Calculations on NiPdRhSc (space group Pmmm, No. 47) with r2SCAN yield an average volume per atom of 14.4 Å3/atom.

With r2SCAN, we obtain for Hf6O13Rb2 (space group C2/m, No. 12) an average volume per atom of 15.5 Å3/atom.

With r2SCAN, we obtain for AuC2Hf4Si (space group P-6m2, No. 187) an average volume per atom of 15.9 Å3/atom.

Calculations on AuO8P2Ru (space group P-1, No. 2) with r2SCAN yield an average volume per atom of 12.8 Å3/atom.

Calculations on PdSn2Sr (space group Cmcm, No. 63) with r2SCAN yield an average volume per atom of 25.5 Å3/atom.

With r2SCAN, we obtain for BBaO4Y (space group P2_1/m, No. 11) an average volume per atom of 12.8 Å3/atom.

Calculations on H6NO4P (space group P2_12_12_1, No. 19) with r2SCAN+rVV10 yield an average volume per atom of 9.6 Å3/atom. Experimentally, it has a volume of 8.85 Å³/atom (diffraction).

With r2SCAN, we obtain for Rh6ZnZr5 (space group Immm, No. 71) an average volume per atom of 17.0 Å3/atom.

Calculations on LaAl12 (space group I4/mmm) with r2SCAN yield an average volume per atom of 17.7 Å3/atom.

Calculations on ErKSe2 (space group R-3m, No. 166) with r2SCAN+rVV10 yield an average volume per atom of 27.9 Å3/atom.

With r2SCAN, we obtain for Cs3H15N4 (space group I-43d, No. 220) an average volume per atom of 12.8 Å3/atom.

Calculations on As3GaLa2Ni4 (space group P-4m2, No. 115) with r2SCAN yield an average volume per atom of 16.9 Å3/atom.

Calculations on Ag3GaZn (space group C2/m, No. 12) with r2SCAN yield an average volume per atom of 17.4 Å3/atom.

With r2SCAN, we obtain for P3-type NaS2V an average volume per atom of 18.2 Å3/atom. Experiment gives it a volume of 16.98 Å³/atom (diffraction).

With r2SCAN, we obtain for Li3ScSe6Ti2 (space group C2/m, No. 12) an average volume per atom of 19.6 Å3/atom.

Calculations on Fe2Ti13 (space group P-1, No. 2) with r2SCAN yield an average volume per atom of 16.3 Å3/atom.